compound, space group, system, theory, volume per atom [Å3/atom], observed
ordered AlSb₀.₅As₀.₅, "P4̄m2, tetragonal", "superlattice, 3/3 stacking", GGA-PBE, 26.8, -
CdHgSTe, "Pmm2, orthorhombic", -, Stillinger-Weber (force field), 29.1, -
TiNbCo₂Pt₂Al₂, "Pmmm, orthorhombic", "superlattice, 1/1 stacking", r²SCAN, 14.0, -
cubic aluminum phosphide, -, -, PET-MAD-S 1.6 (machine-learned potential), 20.5, -
In₂Al₂AsPSb₂, "Pmm2, orthorhombic", "superlattice, 1/1 stacking", GGA-PBE, 28.8, -
B2 MgAu, "Pm3̄m, cubic", -, PBE+D4, 17.3, volume 17.31 Å³/atom (diffraction)
CdHg₂Zn₃Se₃S₃, "Cm, monoclinic", "superlattice, 2/2 stacking", r²SCAN, 24.2, -
TiWAl₂Co₂, "P4̄m2, tetragonal", "superlattice, 2/2 stacking", GGA-PBE, 13.4, -